{"compound": "rhombohedral Mg2CoMoO6", "space_group": "R3, No. 146", "method": "r²SCAN+U", "computed electronic band gap [eV]": 1.9}
{"compound": "baddeleyite-type TiO2", "space_group": "P21/c", "method": "r²SCAN, of the electrons alone, at long wavelengths", "birefringence Δn": 0.161, "refractive index": 2.630, "experiment": "TiO2 (anatase, I41/amd): refractive index = 2.55 (powder); TiO2 (rutile, P42/mnm): size of the birefringence = 0.287 (mean value)"}
{"compound": "Ca2N", "space_group": "P-3m1", "method": "phonons alone in r²SCAN, at 300 K", "electron MFP at 300 K from r²SCAN [nm]": 38.7}
{"compound": "rhombohedral Ba15SrTi16O48", "space_group": "R3m, No. 160", "method": "r²SCAN+rVV10", "magnetization M [Bohr magnetons per atom]": 0.0}
{"compound": "tetragonal SrRh2Ga2", "space_group": "I4/mmm, No. 139", "method": "PBE", "V/N [Å3/atom]": 20}
{"compound": "tetragonal Lu2ZrSb2", "space_group": "P4/nmm, No. 129", "method": "r²SCAN+rVV10", "ω_p (maximum over directions) [eV]": 3.15, "intermediate-to-minimum plasma frequency ratio": 6.0}
{"compound": "hexagonal HgIn2Se2", "space_group": "P-6m2, No. 187", "method": "r2SCAN", "magnetization M [Bohr magnetons per atom]": 0.0}
{"compound": "cubic CaRhH3", "space_group": "Pm-3m, No. 221", "method": "PBEsol", "bulk resistivity at room temperature [micro-ohm cm]": 2}
{"compound": "KMo3S3", "space_group": "P63/m", "method": "r²SCAN+rVV10", "volumetric mass density [g/cm^3]": 4.85, "decomposition energy (negative if stable) [meV atom⁻¹]": -81, "E_coh [eV atom⁻¹]": 4.96}
{"compound": "cubic Sc2IrIn", "space_group": "Fm-3m, No. 225", "method": "PBE", "formation energy from the elements [eV atom⁻¹]": -0.6}
{"compound": "Ta2Se", "space_group": "P4/nmm", "method": "vdW-DF3-opt2", "magnetization M [Bohr magnetons per atom]": 0.0}
{"compound": "rock-salt SnSe", "space_group": "Fm-3m, No. 225", "method": "r²SCAN+rVV10", "B_0 [GPa]": 56, "experiment": "SnSe (alpha-SnSe, GeS type, orthorhombic Pnma): bulk modulus = 31.1 GPa (synchrotron powder XRD in DAC)"}